PET-OMAD-S (machine-learned potential) gives Au2Ni6La4SiGe7 [I-42m, No. 121] (biaxial ε_∥ = +1%, (001) plane) a V/N of 17 Å3/atom. Experimentally, GaCaGe (P63/mmc) has a volume of 22.31 Å³/atom (diffraction). PBEsol gives GaCaGe [P63/mmc, No. 194] a V/N of 22 Å3/atom. r²SCAN gives CuRuCaSi2 [C2, No. 5] a V/N of 16 Å3/atom. mBEEF predicts that AuNi3 [P63/mmc, No. 194] has a V/N of 12 Å3/atom. Experimentally, LaP2 (Cc) has a volume of 22.77 Å³/atom (diffraction). r2SCAN-L predicts that LaP2 (lanthanum diphosphide) [Fm-3m, No. 225] has a V/N of 27 Å3/atom. HSE06 gives SnPb4Se3Te2 [R-3m, No. 166] a V/N of 31 Å3/atom. Experiment gives PbSnO3 (Fd-3m) at ambient pressure a volume of 15.39 Å³/atom (diffraction). PET-MAD-S 1.6 (machine-learned potential) predicts that PbSnO3 [Fd-3m] (at 6 GPa) has a V/N of 14 Å3/atom. PBEsol gives Al3Ru2 [I4/mmm, No. 139] (biaxial ε_∥ = -1%, (001) plane) a V/N of 13 Å3/atom. HSE06 gives TiZr3Se8 [Cmmm, No. 65] a V/N of 25 Å3/atom. MACE-MPA-0 (machine-learned potential) predicts that Nb2Fe3Co [P63/mmc] (at 12 GPa) has a V/N of 12 Å3/atom. rigid-ion Morse (force field) predicts that Ba4Ge3O10 [I4/mmm, No. 139] has a V/N of 13 Å3/atom. PBEsol gives Al5Ni2Co2Pt [R3m, No. 160] a V/N of 12 Å3/atom. rev-vdW-DF2 predicts that SnH2F2 [C2/c, No. 15] (P = 1 GPa) has a V/N of 12 Å3/atom. HSE06 gives SnMg3Si2O8 [C2/m, No. 12] (biaxial ε_∥ = +1%, (100) plane) a V/N of 12 Å3/atom. PET-OMAD-S (machine-learned potential) predicts that TiSiGe [P2/c, No. 13] (biaxial ε_∥ = -4.5%, (010) plane) has a V/N of 14 Å3/atom. HSE06 gives WAl8 [I4/mmm] (-1% biaxial strain in the (001) plane) a V/N of 16 Å3/atom.